Simulation summary

| Formula | Symmetry | Case | Theory | Remark | Result | experimental value |
|---|---|---|---|---|---|---|
| ZnSnO$_2$ | P4mm | - | DFT-LDA | - | calculated energy gap 1.42 eV | - |
| ordered Si$_{0.5}$Ge$_{0.5}$ | Cm | - | DFT-LDA | doubtful: it includes the strain energy of another functional's geometry | heat of formation 0.01 eV per atom | - |
| CsCl-type rhodium aluminide | - | - | r²SCAN | - | second-order elastic constant C$_{44}$ 122.4 GPa; melting point 2649 K; Voigt-Reuss-Hill Poisson ratio ν$_{VRH}$ 0.288; longitudinal wave velocity of the polycrystalline aggregate 6.620 km s⁻¹; transverse acoustic velocity v$_T$ in polycrystalline form 3.609 km s⁻¹; Debye temperature from elastic constants 507.1 K | melting point 2333 K (phase-diagram study by thermal analysis) |
| Pb2ZrTiO6 | P4mm | -3% uniaxial strain along [110], other dimensions held | PET-OMAD-S+D3(BJ) (machine-learned potential) | - | energy relative to the unstrained structure 9.482 meV/atom; uniaxial stress (tension positive) -7.978 GPa | - |
| B4 magnesium oxide | - | on the lattice of ZnO | r²SCAN | - | calculated E$_g$ (direct) 4.344 eV | unstrained MgO (Fm-3m): band gap 8.0 eV (probably optical gap) |
| InBPAs | Pm | - | LAK | - | calculated energy gap 0.32 eV | - |
| Rb$_2$AgInF$_6$ | Fm$\bar{3}$m | - | HSE06@PBE | - | calculated energy gap 3.60 eV | - |
| Cd$_3$Hg$_3$Be$_5$ZnS$_{12}$ | P31m | - | r²SCAN | - | average electron effective mass 0.21 m_0 | - |